First-principles data

Calculations on HfSiC2 (space group P3m1) (-1.5% biaxial strain in the (11-20) plane) with HSE06 hybrid DFT yield a calculated Eg^dir of 1.643 eV. Calculations on γ-CuBr (space group F-43m) with GW (G0W0 from PBE) yield a calculated Eg^dir of 1.315 eV. In experiments on it, the band gap is 3.08 eV (direct). Calculations on molybdenite (MoS2) (space group No. 194) (pressure: 0.5 GPa) with rev-vdW-DF2 yield a calculated Eg^dir of 1.680 eV. With PBE+D3(BJ), we obtain for gamma-P3N5 (ε_biax = -3.6% in the (001) plane, all other strains zero) a calculated Eg^dir of 2.870 eV. Calculations on MgCd5Se6 (space group No. 156) with HSE06@PBE yield a calculated Eg^dir of 1.654 eV. With HSEsol, we obtain for MgSnN2 (space group No. 156) (with the lattice vectors of MgGeN2) a calculated Eg^dir of 1.322 eV. Measurements on unstrained MgSnN2 (alloy, Fm-3m) find a band gap of 2.3 eV. With rSCAN, we obtain for GaYBN3 (space group No. 63) a calculated Eg^dir of 0.896 eV. With r2SCAN+D3(BJ), we obtain for Zr2As3PS12 (space group No. 6) (shear strain of +1.5% between the [001] and [010] directions) a calculated Eg^dir of 1.662 eV. Calculations on HfZr3S8 (space group No. 1) ([100] axis strained uniaxially by -1.6%) with DFT (PBEsol) yield a calculated Eg^dir of 0.925 eV. Calculations on ScInGaN3 (space group No. 156) (ε_biax = -2.4% in the (10-10) plane, all other strains zero) with WC yield a calculated Eg^dir of 1.890 eV. Calculations on RbLiTa2O6 (space group R3) (on the lattice of KLiTa2O6) with HSE06@PBE yield a calculated Eg^dir of 4.627 eV. With HSE06 hybrid DFT, we obtain for ScGa5N6 (space group No. 156) a calculated Eg^dir of 3.535 eV.